Computed values

- CuAl2-type FeGe2, +1.5% axial strain in the [001] direction: DFT-PBEsol density of electronic states g(E) within roughly 0.2 eV on either side of the Fermi level 0.538 states/eV per atom, spin polarisation near the Fermi level -28.20 %, highest spin magnetic moment among all atomic sites 1.162 μB, strain energy per atom 2.509 meV per atom, σ (uniaxial, tension positive) 3.782 GPa; vs observed: unstrained FeGe2 (I4/mcm): ordered moment 1.2 μB (for Fe)
- Pd3Al5 [#47]: DFT-r2SCAN volume 15 Å³ per atom
- Mg2SnSiN4 [#82], +2% uniaxial deformation along [001], cell otherwise fixed: DFT-PBEsol strain energy per atom 2.662 meV per atom, σ (uniaxial, tension positive) 3.687 GPa
- Tc3Si2Te6 [#163], constrained to the Mn3Si2Te6 lattice: HSEsol (remark: doubtful: a missing or small moment may come from starting with too little spin, or none) theoretical bandgap 0.0 eV
- VWMoSe6 [#156]: r2SCAN+rVV10 net magnetic moment μ 0.1 μB/atom
- ZrIr7 [#225]: PET-OMat-S (machine-learned potential) vL (polycrystal) 5.173 km/s, polycrystalline transverse sound velocity 2.999 km/s, Debye temperature (elastic) 400.9 K
- Sc4ZrAg5 [#123]: vdW-DF3-opt1 E_f -0.3 eV atom⁻¹
- Ni8Ge [I4/mmm]: SevenNet-l3i5 (machine-learned potential) (remark: without LO-TO splitting) ω_max(Γ) 254 cm⁻¹
- ZrAu2Al [Fm-3m]: DFT-r2SCAN theoretical bandgap 0.0 eV
- Ni3Li [#139]: DFT-r2SCAN net magnetic moment μ 0.4 μB/atom
- Zr4Fe7Ge6 [#229]: DFT-PBEsol (remark: doubtful) volume 14 Å³ per atom
- ScPO4 [#63]: DFT-HSE06 theoretical bandgap 5.4 eV; vs observed: ScPO4 (I41/amd): optical gap 7.5 eV (powder, exciton peak in VUV luminescence excitation spectrum)
- Ta3Ir2PdGaAl2 [#38]: DFT-r2SCAN volume 16 Å³ per atom
- In2Ga4SeS5 [Cm]: PBEsol+D3(BJ) CBM effective mass 0.17 m0
- TaNb3Mo3Al [#146]: DFT-r2SCAN unit-cell edge length a 7.245 Å, unit cell dimension c 8.873 Å, mass per unit volume 9.564 g cm⁻³, mean nearest-neighbour distance 2.629 Å
- LaH2Br [#166]: r2SCAN+rVV10 theoretical bandgap 2.6 eV
- Ni5GeAs [#123]: DFT-PBEsol (remark: without LO-TO splitting) ω_max(Γ) 309 cm⁻¹
- Ta2Cr2AlC3 [P63/mmc], -0.5% biaxial strain in the (0001) plane: PBEsol+DMFT largest screened d-shell local moment in the paramagnetic phase 0.585 μB, max. instantaneous d moment 2.009 μB, quasi-particle mass in units of the bare band mass 1.556
- NbPd2 [#71], (001) plane strained biaxially by -1.2%: DFT-r2SCAN volume 15 Å³ per atom
- langasite-type La3Ga5SnO14, (0001) plane strained biaxially by -1%: PET-OMAD-S (machine-learned potential) volume 13 Å³ per atom; vs observed: unstrained La3Ga5SnO14 (P321): volume 13.19 Å³/atom (diffraction)
- BaCaV2O7 [#5]: DFT-HSE06 E_f -2.9 eV atom⁻¹
- Co4InNi [#187]: DFT-HSE06 theoretical bandgap 0.0 eV
- Nb2Co2SiGe [#115], -1.2% axial strain in the [001] direction: DFT-HSE06 ⟨ε⊥⟩ 0.318 %
- Li2HgSnS2Te2 [#40]: DFT-r2SCAN E_f -0.6 eV atom⁻¹
- NbMoSe4 [#164], +1.5% axial strain in the [11-20] direction: rev-vdW-DF2 theoretical bandgap 0.0 eV
- In4N2PSb [#38]: PET-MAD-S 1.6 (machine-learned potential) volume 22 Å³ per atom
- Ba2OSe [P4/nmm]: LAK (remark: doubtful: it includes the strain energy of another functional's geometry) E_f -2.5 eV atom⁻¹
- C22H12Te4 [#2]: HSE06+D3(BJ) theoretical smallest valence-to-conduction band gap at the same k-point 1.631 eV, orientationally averaged effective hole mass (harmonic average) 1.908 m0
- URh2Ge2 [Fmmm]: DFT-PBEsol net magnetic moment μ 0.0 μB/atom
- PdNi [#63], ISPIN = 1: DFT-PBEsol volume 13 Å³ per atom
- Ti2N2Se [#194]: DFT-PBEsol bulk modulus B0 166 GPa
- Ti2MnRh2PdGa2 [#115]: DFT-r2SCAN mass per unit volume 9.078 g cm⁻³, mean nearest-neighbour distance 2.589 Å, unit-cell edge length a 4.210 Å, unit cell dimension c 6.215 Å, average of the 14 shortest interatomic distances from the Pd site 2.817 Å